First-principles data

- CsNO2 [P3121]: r2SCAN a-axis length 5.924 angstrom, lattice constant c 7.892 angstrom, mass per unit volume 3.716 g cm⁻³, mean nearest-neighbor separation 1.721 angstrom [measured: a = 5.867, c = 7.83 Å (neutron powder diffraction); CsNO2 (cubic, Pm-3m): density = 3.5 g/cm³]
- strontium palladium iron arsenide (SrPdFeAs2) [F222, orthorhombic], +0.8% uniaxial strain along [001]: r2SCAN net spin moment 0.00 μB per atom
- Al4GaNP4 [Imm2, orthorhombic], +2% uniaxial strain along [001], other dimensions held: PBEsol electron band mass 0.18 m_e
- hafnium tantalum cobalt silicide (Hf2TaCoSi4) [Pmm2, orthorhombic]: r²SCAN-L DOS within ~0.2 eV of EF 0.497 states/eV per atom
- ThCr2Si2-type BaRh2As2 [I4/mmm, tetragonal]: rev-vdW-DF2 (remark: doubtful: it includes the strain energy of another functional's geometry) formation energy -0.80 eV atom⁻¹
- rocksalt lanthanum nitride: revPBE0 calculated direct band gap 1.543 eV
- Sc4ZnCdGa2 [P4/mmm]: PBEsol DOS within ~0.2 eV of EF 0.706 states/eV per atom
- AlInB8P6Sb4 [Pm, monoclinic], +2% uniaxial strain along [010], other dimensions held: HSE06 calculated direct band gap 0.969 eV, strain energy per atom 4.482 meV/atom, stress along the uniaxial loading direction (positive for tension) 4.406 GPa
- intermetallic Ta7Ni [I4/mmm, tetragonal]: r2SCAN V/N 17.2 Å³/atom
- C2H3AuClN [P2_1/m, monoclinic]: G0W0+BSE electron–hole binding energy of the lowest direct excitonic state 1.213 eV, energy of the first bright exciton 4.687 eV, index of refraction at 589 nm (excitons included) 1.882
- CdMnSi [P4/nmm]: rVV10 (remark: not the ground state) net spin moment 0.58 μB per atom
- intermetallic Pd8Sn3Pb [Pm, monoclinic]: r2SCAN a-axis length 5.749 angstrom, b-axis length 4.348 angstrom, lattice constant c 8.257 angstrom, mass per unit volume 11.38 g cm⁻³, mean nearest-neighbor separation 2.705 angstrom, β angle of the conventional unit cell 90.47 °
- yttrium gallium aluminum nitride (YGaAl2N4) [C2/m, monoclinic]: vdW-DF (remark: doubtful: it includes the strain energy of another functional's geometry) formation energy -1.08 eV atom⁻¹
- NaCl-type zirconium monosulfide: RPA@r²SCAN (remark: doubtful: it includes the strain energy of another functional's geometry) energy relative to the P4/nmm phase 83.73 meV/atom
- Zr4SiN5 [R-3m]: WC V/N 11.2 Å³/atom
- hafnium silicate [F-43m, cubic], -1.2% uniaxial strain along [110]: MACE-MPA-0 (machine-learned potential) V/N 23.3 Å³/atom [measured: unstrained HfSiO4 (I41/amd): volume = 10.73 Å³/atom (diffraction)]
- cesium rubidium oxide (Cs3RbO2) [P-4m2, tetragonal]: SCAN+rVV10 calculated direct band gap 1.895 eV
- orthorhombic germanium monosulfide, +1.8% shear strain between [010] and [001]: r²SCAN+rVV10 directionally averaged hole effective mass (harmonic mean) 1.025 m_e, median optical excitation energy 4.401 eV, strain energy per atom 0.890 meV/atom, shear stress component 0.766 GPa [measured: unstrained GeS (orthorhombic layered, Pnma): hole mass = 1.59 m_e (along b, 77 K, ARPES)]
- intermetallic Mg4CuGa [I422, tetragonal]: r2SCAN a-axis length 6.581 angstrom, lattice constant c 5.208 angstrom, mass per unit volume 3.394 g cm⁻³, mean nearest-neighbor separation 2.724 angstrom, minimum first-shell coordination distance d_min of Ga 2.604 angstrom, distance from Ga to its farthest first-shell neighbor 2.784 angstrom
- PbFI, two-dimensional (2D) nanosheet, +2% uniaxial strain in its plane, at right angles to a shortest lattice vector: PBEsol valence band maximum below the vacuum level 6.50 eV
- CuAl2-type iron digermanide, -1.5% uniaxial strain along [001]: r2SCAN mean ε_trans 0.250 %
- Ag2CuPO4 [P1, triclinic], +1.6% uniaxial strain along [001], other dimensions held: r2SCAN calculated direct band gap 1.213 eV
- phosphorus trifluoride [Ama2, orthorhombic], at 2 GPa: evGW0@PBEsol calculated energy gap 10.08 eV
- intermetallic LiIrSn2 [Cmcm, orthorhombic]: SCAN calculated energy gap 0.00 eV